When tetragonal UAsSe (space group P4/nmm, #129) is calculated with r2SCAN+SOC, the magnetic moment per atom is 0.79 μ_B/atom. Experiment gives UAsSe (P4/nmm) a saturation moment per atom of 0.43 μB (4.2 K, spontaneous moment from easy-axis magnetisation).
We ran r2SCAN on BiScCl6 (space group R-3) and found that its atomic volume is 26.7 Å³ per atom.
We ran vdW-DF-cx on Sr2W2N5 (space group C2/m) (remark: doubtful: it includes the strain energy of another functional's geometry) and found that its formation energy per atom is -1.13 eV/atom.
When tetragonal Ir2AgZn5 (space group I4/mmm, #139) is calculated with vdW-DF3-opt1 (remark: doubtful: it includes the strain energy of another functional's geometry), the formation energy per atom is -0.14 eV/atom.
We ran AK13 on BaPb2Te2Se (space group Immm) and found that its orientationally averaged electronic relative permittivity ε_r,∞ is 10.43 and its static refractive index n(0) averaged over directions is 3.230.
When monoclinic Li4Nb4SO7 (space group Cm, #8) (+2.25% biaxial strain in the (001) plane) is calculated with PBEsol, the atomic volume is 10.6 Å³ per atom.
We ran PBEsol on orthorhombic MgTiCdGa (space group Pmmm, #47) (on the lattice of MgTiZnGa) and found that its bulk modulus is 134 GPa.
When tetragonal carbon dioxide (CO2) (space group P4_2/mnm, #136) (at 2 GPa) is calculated with HSE06+D3, the calculated bandgap is 8.42 eV.
When monoclinic Zr3CoBi (space group P2_1/m, #11) is calculated with r2SCAN, the calculated bandgap is 0.00 eV.
When tetragonal WPt4 (space group I4/m, #87) is calculated with EAM (force field), the c44 is 52.62 GPa, the polycrystalline Poisson's ratio ν (Hill average) is 0.420, the longitudinal wave velocity of the polycrystalline aggregate is 3.648 km s⁻¹, the S-wave velocity of the polycrystalline material is 1.353 km s⁻¹ and the Debye temperature from elastic constants is 182.8 K.
We ran PBEsol+DMFT on tetragonal V4CrCN4 (space group I4mm, #107) and found that its max. long-lived d moment (PM state) is 1.735 μ_B and its largest instantaneous d-shell magnetic moment is 2.399 μ_B.
We ran DD-RSH-CAM on Sr2Al3GaSe8 (space group Pm) (on the lattice of Ba2Al3GaSe8) and found that its calculated minimum vertical band gap is 4.230 eV.
When trigonal TiTaNbMo6 (space group P312, #149) is calculated with MACE-MPA-0 (machine-learned potential), the atomic volume is 16.3 Å³ per atom.
When trigonal TiMo2Si3C6 (space group P3m1, #156) is calculated with PET-OMat-S (machine-learned potential) (remark: without LO-TO splitting), the highest optical phonon frequency at Γ is 805 cm^-1.
When tetragonal ordered IrGa0.2Al0.8 (space group P4/mmm, #123) (+3% shear strain between [110] and [001]) is calculated with HSE06, the calculated bandgap is 0.00 eV.
We ran r2SCAN on Sc2CuInO5 (space group P3m1) (at 9 GPa) and found that its change in cell volume is -9.703 %.
When orthorhombic YPdAu4 (space group Cmcm, #63) is calculated with HSE06, the calculated bandgap is 0.00 eV.
When orthorhombic dimanganese nitride (Mn2N) (space group Pnnm, #58) (+2% biaxial strain in the (001) plane) is calculated with MS0, the atomic volume is 10.1 Å³ per atom.
When hexagonal cesium manganese bromide (CsMnBr3) (space group P6_3/mmc, #194) (-1% biaxial strain in the (0001) plane) is calculated with PBEsol+U (remark: not the ground state; doubtful), the hole effective mass m_h* harmonically averaged over directions is 0.888 m_e.
We ran r2SCAN on rhombohedral Ga7As6Sb (space group R3m, #160) and found that its formation energy per atom is -0.40 eV/atom.
When rhombohedral CoGaB2O6 (space group R-3, #148) (spins alternating (0001) planes) is calculated with SOGGA11, the magnetic moment per atom is 0.00 μ_B/atom.
When trigonal ScGaAl2O6 (space group P-3m1, #164) (-3% uniaxial strain along [0001]) is calculated with PET-OMat-S (machine-learned potential), the atomic volume is 10.1 Å³ per atom.
We ran HSE06 on Ruddlesden-Popper Ba4Zr3S10 (space group I4/mmm, #139) (+3% uniaxial strain along [110]) and found that its unit-cell edge length a is 5.056 Å, its c-axis lattice parameter is 35.43 Å, its volumetric mass density is 4.197 g/cm^3, its ⟨d_NN⟩ is 2.690 Å, its smallest first-neighbour distance of sulfur is 2.474 Å and its maximum first-shell bond length around sulfur is 2.577 Å.
We ran r2SCAN on Fe5Co2Ni (space group R3m) (+2.4% biaxial strain in the (0001) plane) and found that its lattice strain perpendicular to the (0001) planes is -1.168 %.
When WSe2 (space group Pa-3) (at 8 GPa) is calculated with rev-vdW-DF2, the atomic volume is 18.9 Å³ per atom. Experimentally, WSe2 (P63/mmc) at ambient pressure has a volume of 20.26 Å³/atom (diffraction).
When rhombohedral Au3In2 (space group R-3m, #166) is calculated with rSCAN, the density of states within about 0.2 eV of the Fermi energy is 0.320 states/eV per atom.
When orthorhombic Ca2RuPdZn (space group Imm2, #44) is calculated with PET-OMat-S (machine-learned potential), the lowest zone-center optical phonon frequency (negative if imaginary) is 89.82 cm^-1.
When cubic TiRh7 (space group Fm-3m, #225) (-2% biaxial strain in the (110) plane) is calculated with HSE06 (remark: doubtful: the k-mesh, or the interpolation on it, may be too coarse), the density of states within about 0.2 eV of the Fermi energy is 0.789 states/eV per atom.
We ran r2SCAN on PdPtNi4B2 (space group Amm2) (+0.8% biaxial strain in the (001) plane) and found that its unit-cell edge length a is 6.833 Å, its lattice constant b is 2.970 Å, its c-axis lattice parameter is 8.204 Å, its volumetric mass density is 11.13 g/cm^3, its ⟨d_NN⟩ is 2.094 Å and its smallest first-neighbour distance of nickel is 2.037 Å.
We ran rev-vdW-DF2 on Sb2S3 (space group P21/m) and found that its hole effective mass m_h* harmonically averaged over directions is 0.431 m_e and its median optical transition energy is 2.705 eV.
We ran HSE06 on rhombohedral LaRu2FeO6 (space group R3, #146) (+2.4% biaxial strain in the (0001) plane, other dimensions held) and found that its calculated bandgap is 0.00 eV.
When tetragonal Hg2GeTe4 (space group I-42m, #121) is calculated with PET-OMAD-S (machine-learned potential), the c44 is 16.13 GPa, the polycrystalline Poisson's ratio ν (Hill average) is 0.306, the longitudinal wave velocity of the polycrystalline aggregate is 2.223 km s⁻¹, the S-wave velocity of the polycrystalline material is 1.176 km s⁻¹ and the Debye temperature from elastic constants is 121.3 K.